{"compound": "EuFrBr3", "space_group": "Cmcm", "method": "r2SCAN+rVV10", "enthalpy of formation [eV/atom]": -2.20}
{"compound": "CsVHP3O10", "space_group": "C2/c", "method": "r2SCAN+U", "mean-field critical temperature [K]": 2.1, "paramagnetic Curie–Weiss temperature [K]": -2.6, "spin-wave bandwidth [meV]": 0.60, "maximum magnon propagation speed [km s⁻¹]": 0.40, "slowest magnon speed [km s⁻¹]": 0.05}
{"compound": "Al4AgPd3La2", "space_group": "P-4m2", "method": "DFT (r2SCAN)", "bandwidth of hyperbolic dispersion [eV]": 0.00, "average interband ε₂ between 800 and 2500 nm": 37}
{"compound": "C6H10N4O6", "space_group": "C2/c", "experiment": "volume 9.65 Å³/atom (100 K, diffraction)", "method": "r2SCAN+rVV10", "average volume per atom [Å^3/atom]": 9.3}
{"compound": "SrRb6Cl8", "space_group": "Fm-3m", "method": "r2SCAN+rVV10", "shortest Sr–Cl distance [Å]": 2.89, "shortest Rb–Cl distance [Å]": 3.26}
{"compound": "C6H6N2O8U", "space_group": "Pc", "method": "r2SCAN+rVV10", "occupation n_6d per U atom": 1.7, "occupied U 6d band centre relative to the VBM [eV]": -3.52, "occupation n_5f per U atom": 2.6, "occupied U 5f band centre relative to the VBM [eV]": -1.87, "occupation n_2p per C atom": 2.4, "occupied C 2p band centre relative to the VBM [eV]": -5.52}
{"compound": "C16H20N4O4", "space_group": "P-1", "method": "r2SCAN+rVV10", "electron effective mass along the a axis [m₀]": 2.1, "electron effective mass me* at 19° from the (001) normal [m₀]": 37}
{"compound": "C15H13BrN2O", "space_group": "P21", "method": "r2SCAN+rVV10", "average Bader charge of C [e]": 0.15, "average Bader charge of H [e]": 0.13, "average Bader charge of O [e]": -1.26, "average Bader charge of N [e]": -1.31, "average Bader charge of Br [e]": -0.09}
{"compound": "KSi", "space_group": "I41/acd", "method": "DFT (r2SCAN)", "effective mass of conduction electrons within the a–b plane [m₀]": 0.41, "me* along c [m₀]": 0.43}
{"compound": "Na5TlO4", "space_group": "Pbca", "method": "r2SCAN shifted to the HSE06 gap", "calculated absorption onset energy minus bandgap [eV]": 0.01, "photon energy at which the direct absorption coefficient reaches 10 μm⁻¹ [eV]": 2.98, "α_dir(589 nm) [per μm]": 0.00, "photovoltaic efficiency limit of a 0.5 μm film from direct optical transitions [%]": 11.2}
{"compound": "AlNbFe2", "space_group": "P4/mmm", "method": "DFT (r2SCAN)", "ε″ (interband, 3 eV)": 20, "ε″ (interband, 5 eV)": 10}
{"compound": "TiMgF5", "space_group": "C2/c", "method": "r2SCAN+U", "avg. spin mag. moment per Ti (own + induced) [Bohr magnetons]": 1}
{"compound": "Ta2Sm2O7Cl2", "space_group": "C2/m", "method": "DFT (r2SCAN)", "hole effective mass along the b axis [m₀]": 1.7, "hole mass mh at 8 degrees from [10−1] [m₀]": 2.6, "valence-band hole effective mass at an angle of 27° to the reciprocal axis c* [m₀]": 8.1}
{"compound": "Ag2Mg4La", "space_group": "P42/mnm", "method": "DFT (r2SCAN)", "optical absorption per unit volume of a small spherical particle in water between 400 and 700 nm [μm²/μm³]": 19, "optical absorption per unit volume of a small spherical particle in water between 700 and 1350 nm [μm²/μm³]": 4.1}
{"compound": "Ta4Ca5O15", "space_group": "P-3c1", "method": "DFT (r2SCAN)", "bulk modulus [GPa]": 154}
{"compound": "Eu2MgReO6", "space_group": "P21/c", "method": "DFT (r2SCAN)", "saturation magnetic polarisation Js [T]": 1.45, "spin polarization at the Fermi level [%]": 100}